Computed values

Hf2Ag (#139) was studied in DFT-r2SCAN, where its B0 equals 121 GPa. Within r²SCAN+rVV10, BaIn4Te7 (#31) is found to have a B0 of 18 GPa. Within r²SCAN+rVV10, La2ZnO4 (Cmce) is found to have a B0 of 140 GPa. Within r²SCAN+rVV10, RbCu2TaSe4 (#40) is found to have a B0 of 26 GPa. Within r²SCAN+rVV10, ordered Cd0.5Zn0.5GeAs2 (#82) is found to have a B0 of 68 GPa. Within DFT-r2SCAN, Sc2O3 (#167) is found to have a B0 of 189 GPa. As measured, Sc2O3 (Ia-3) has a bulk modulus of 154 GPa. ordered Hg0.4Cd0.4Zn0.2Se (#119) was studied in r²SCAN+rVV10, where its B0 equals 55 GPa. Within DFT-r2SCAN, ordered Mg0.2Hg0.8Te (#119) is found to have a B0 of 39 GPa. Ca3PN (#221) was studied in DFT-r2SCAN, where its B0 equals 69 GPa. Zn2GeS4 (#121) was studied in DFT-r2SCAN, where its B0 equals 48 GPa. RbNi4As3 (#123) was studied in r²SCAN+rVV10, where its B0 equals 66 GPa. C5N4 (#82) was studied in DFT-r2SCAN, where its B0 equals 386 GPa. Experimentally, C5N4 (R3c) has a bulk modulus of 4.4 GPa (equation of state under compression). Nb4SiTe4 (Pbam) was studied in DFT-PBEsol, where its B0 equals 25 GPa. Hf2Sn (P63/mmc) was studied in r²SCAN+rVV10, where its B0 equals 124 GPa. Mg14CdBi (#187) was studied in DFT-r2SCAN, where its B0 equals 42 GPa. Within DFT-r2SCAN, Zr6N (#162) is found to have a B0 of 111 GPa. Ac2HgO2 (#139) was studied in DFT-r2SCAN, where its B0 equals 54 GPa. MnFe3Al4 (#139) was studied in DFT-r2SCAN, where its B0 equals 118 GPa. Within r²SCAN+rVV10, SiS (#62) is found to have a B0 of 30 GPa. Li2MnSnSe4 (I-4) was studied in DFT-r2SCAN, where its B0 equals 34 GPa. Within DFT-r2SCAN, rutile NbO2 is found to have a B0 of 254 GPa. In the lab, NbO2 (tetragonal, I41/a) shows a bulk modulus of 234.19 GPa (296 K, isothermal, Hill average from single-crystal constants, ultrasonic pulse). CaDyScSe4 (#62) was studied in DFT-r2SCAN, where its B0 equals 60 GPa. Within DFT-r2SCAN, MoAl3 (#71) is found to have a B0 of 148 GPa. ordered PbZr0.2Ti0.8O3 (#35) was studied in r²SCAN+rVV10, where its B0 equals 106 GPa.